{"formula": "Ni3P", "sg": "I-4", "xc": "rev-vdW-DF2", "mean atomic volume [A^3/atom]": 10.9, "expt.": "volume 10.98 Å³/atom (diffraction)"}